DFT results

Q: What does BEEF-vdW give for TiRu5Si4 (P4/mmm, no. 123)?
A: The V/N is 13.1 Å3/atom.

Task: estimate the r²SCAN result for AuPdSn (Pmn2_1, no. 31) (on the lattice of AuInSn).
Answer: DOS within ~0.4 eV of EF 0.494 states/eV per atom, intraband plasma frequency ωp (isotropic average) 4.606 eV and mean ρ0 × λ over crystal directions 15.30 10⁻¹⁶ Ω m²

Q: What does r²SCAN give for PdPtF6 (R-3) (+0.5% uniaxial strain along [0001])?
A: The V/N is 13.2 Å3/atom.
Experimentally, unstrained PdPtF6 (R-3) has a volume of 13.11 Å³/atom (diffraction).

Q: What does r²SCAN give for Ba2Ag2SeTeH2 (P4mm, no. 99)?
A: The electron effective mass m* is 0.26 m_e.